Calculated properties

rock salt ZnO (Fm-3m), -1% biaxial strain in the (110) plane
functional: rigid-ion Morse (force field)
cell volume per atom: 9 Å³ per atom
observed: unstrained ZnO (P63mc): volume = 11.90 Å³/atom (293 K, diffraction)

AlGa$_{3}$Ni$_{2}$La$_{2}$ (Amm2)
functional: r2SCAN+rVV10
cell volume per atom: 20 Å³ per atom

TiAs (P6$_{3}$/mmc), +2% biaxial strain in the (0001) plane
functional: DFT (r2SCAN)
cell volume per atom: 18 Å³ per atom

NbWAl6 (P4/mmm)
functional: r2SCAN+SOC
cell volume per atom: 15 Å³ per atom